At the r2SCAN level, pyrochlore Sn2Ta2O7 shows a lattice parameter a of 10.629 Å. Measurements on Sn2Ta2O7 (Fd-3m) find a = 10.475 Å (pyrochlore, powder).
According to rev-vdW-DF2, rutile CrO2 has a volume per atom of 9.5 Å³ per atom. When it is measured, the volume is 9.50 Å³/atom (diffraction).
According to PBE+U, NaV2O4 (C2/c) has a heat of formation of -2.37 eV/atom.
At the PBE0 level, Sc5Ga3 (P63/mcm) shows a lattice parameter a of 8.084 Å and a cell length c of 5.973 Å. In the lab, it shows a = 8.067, c = 6.036 Å (Si3Mn5 type).
At the AM05 level, Ru2TiGe (Fm-3m) shows a volume per atom of 13.5 Å³ per atom.
At the HSE06, corrected for spin-orbit coupling level, defect chalcopyrite ZnIn2Te4 shows a computed electronic band gap of 1.41 eV. Experiment gives it a band gap of 1.4 eV (indirect, photoconductivity).
According to HSE06+D3, KEuGeS4 (P21) (remark: without LO-TO splitting) has a highest Γ-point phonon frequency of 436 cm^-1.
According to PBE0, UO2 (Fm-3m) has a heat of formation of -3.85 eV/atom. In experiments on it, the formation enthalpy is -260 kcal/mol (298 K).
At the optB86b-vdW level, CaC2 (I4/mmm) shows a volume per atom of 15.6 Å³ per atom. When CaC2 (P-1) is measured, the volume is 16.32 Å³/atom (diffraction).
According to LDA, Na2IrO3 (C2/m) has a volume per atom of 10.7 Å³ per atom.
At the PBEsol level, YbTe (Fm-3m) (remark: without LO-TO splitting) shows a highest Γ-point phonon frequency of 125 cm^-1. As measured, it has a zone-centre TO phonon of 98 cm⁻¹ (IR).
At the vdW-DF2 level, CrP4 (C2/c) shows a Cr spin moment of 1.41 μ_B.
According to r2SCANh, PdGa (P213) has a volume per atom of 14.6 Å³ per atom. Experimentally, it has a volume of 14.68 Å³/atom (295 K, diffraction).
According to PBE+D3, pyrite-type OsSe2 has a heat of formation of -0.24 eV/atom. As measured, OsSe2 (Pa-3) has a formation enthalpy of -120.1 kJ/mol, or -0.4149 eV/atom (cubic, 298 K).
At the SCAN level, alpha-VIr (Cmmm) shows a V spin moment of 0.00 μ_B.
At the PBE0 level, wolframite-type InTaO4 shows a computed Eg (direct) of 6.29 eV.
According to HSEsol, cubic NbN has an elastic constant C33 of 816 GPa, an elastic constant C44 of 92.7 GPa and an elastic constant C66 of 92.7 GPa. When it is measured, the C44 is 117 GPa (295 K, neutron scattering).
According to PET-MAD (a learned potential that was trained on r2SCAN), at its own relaxed structure and not DFT's, HfMo2 (Fd-3m) has a heat of formation of -0.16 eV/atom. In experiments on it, the formation enthalpy is -19.2 kJ/mol (powder, high-temperature direct synthesis calorimetry).
According to PBEsol, Pb2VO2(SeO3)2Cl (P21) has a lattice parameter a of 8.339 Å, a b-axis length of 5.280 Å, a cell length c of 10.651 Å and a β of 111.69 degrees. Experiment gives it a = 8.333, b = 5.317, c = 10.71 Å (single crystal, 293 K, single-crystal X-ray diffraction, on the paper's own axes).
At the PBEsol level, Na2ZnGe2S6 (Cc) shows a volume per atom of 22.9 Å³ per atom. In the lab, it shows a volume of 22.68 Å³/atom (293 K, diffraction).
At the vdW-DF3-opt2 level, tetragonal TiRh shows a Ti spin moment of 0.00 μ_B.
At the vdW-DF2 level, A15 V3Si (Pm-3n) shows a bulk elastic modulus of 176 GPa. Measurements on V3Si (Pm-3n) find a bulk modulus of 176 GPa (300 K).
According to PBE0, GdSi (Pnma) has a volume per atom of 22.2 Å³ per atom. Measurements on GdSi (Pnma) find a volume of 22.12 Å³/atom (diffraction).
According to r2SCAN, zircon ErVO4 has an elastic constant C33 of 328 GPa, an elastic constant C44 of 50.4 GPa and an elastic constant C66 of 21.2 GPa. Experiment gives ErVO4 (I41/amd) a C33 of 313 GPa (Brillouin scattering), a C44 of 50.1 GPa (Brillouin scattering) and a C66 of 17.7 GPa (Brillouin scattering).